Computed values

- Ge3Sn3C2 (space group Cm, No. 8): HSE cell volume per atom 20 A^3/atom
- PtMn2Ge (space group P4/mmm, No. 123), under uniaxial strain of -3.6% in the [100] direction: HSE12 cell volume per atom 16 A^3/atom
- Ga2In3P4Sb (space group R3m, No. 160): GGA-PBEsol cell volume per atom 25 A^3/atom
- ZrSrO3 (space group Imma, No. 74): rigid-ion Morse (force field) cell volume per atom 14 A^3/atom [observed: ZrSrO3 (Pnma): volume = 13.79 Å³/atom (diffraction)]
- PbCoIrMn (space group F-43m, No. 216), pressurized to 12 GPa: r²SCAN cell volume per atom 15 A^3/atom
- Li3NbO4 (space group I-42m): HSE cell volume per atom 11 A^3/atom [observed: Li3NbO4 (C2/m): volume = 9.39 Å³/atom (20 K, diffraction)]
- γ-CuBr (space group F-43m, No. 216): MACE-MPA-0+D3(BJ) (machine-learned potential) cell volume per atom 22 A^3/atom [observed: volume = 23.09 Å³/atom (diffraction)]
- CH5NO2 (space group Pc), at 1 GPa: PBEsol+D3(BJ) cell volume per atom 8 A^3/atom
- Zn2Ag2Y (space group I4/mmm, No. 139): HSE cell volume per atom 20 A^3/atom
- Cd3Nb (space group Pm-3m, No. 221): HSE cell volume per atom 20 A^3/atom [observed: volume = 18.72 Å³/atom (diffraction)]
- Si4As7N (space group R3, No. 146): HSEsol cell volume per atom 16 A^3/atom
- AlTl2KF6 (space group Fm-3m, No. 225): BLYP cell volume per atom 18 A^3/atom
- TlCuTe2 (space group I-42d, No. 122), biaxially strained by -1.5% in the (001) plane: r²SCAN+SOC cell volume per atom 31 A^3/atom
- AlFe (space group Pm-3m, No. 221): HSE cell volume per atom 11 A^3/atom [observed: volume = 12.32 Å³/atom (diffraction)]
- In3Ca (space group Pm-3m, No. 221): PBEsol+D3(BJ) cell volume per atom 23 A^3/atom
- SnAu7 (space group Fm-3m, No. 225): HSE cell volume per atom 18 A^3/atom
- AuLa2O2 (space group I4/mmm, No. 139): r²SCAN+rVV10 cell volume per atom 21 A^3/atom
- GaIn3S3Se3 (space group R3, No. 146): HSE12 cell volume per atom 23 A^3/atom
- Ga3P2As (space group Imm2, No. 44): LDA cell volume per atom 21 A^3/atom
- SnMgCa (space group P4/nmm, No. 129): HSE cell volume per atom 28 A^3/atom [observed: SnMgCa (Pnma): volume = 26.68 Å³/atom (diffraction)]
- Cu4SSeTe2 (space group P3m1), +3% biaxial strain in the (10-10) plane: HSE cell volume per atom 21 A^3/atom
- SrInAlTe2Se2 (space group Pnc2): GGA-PBEsol cell volume per atom 31 A^3/atom
- Ca4N2BrI (space group R-3m, No. 166): TM cell volume per atom 21 A^3/atom
- Ga2S2Se (space group Cc, No. 9), biaxially strained by -2% in the (001) plane: LDA cell volume per atom 21 A^3/atom
- InAlNa2H8 (space group Amm2, No. 38): r²SCAN+D3(BJ)-ATM cell volume per atom 14 A^3/atom
- MgCd5S2Te4 (space group P3m1): r²SCAN+D3(BJ)-ATM cell volume per atom 31 A^3/atom
- Zr2SSeTe2 (space group P3m1), -1% uniaxial strain along [11-20]: rev-vdW-DF2 cell volume per atom 27 A^3/atom
- Ga4PAsSb2 (space group Pmm2, No. 25): HSE cell volume per atom 25 A^3/atom
- BiSAt (space group P2_1/m, No. 11): GGA-PBEsol cell volume per atom 36 A^3/atom
- Ge4SnSSe4 (space group R3m, No. 160): HSE cell volume per atom 24 A^3/atom
- W2ZnSe4 (space group Fd-3m): GGA-PBEsol cell volume per atom 20 A^3/atom
- Ga2Ru (space group Fddd, No. 70), biaxially strained by +1% in the (100) plane: HSE cell volume per atom 14 A^3/atom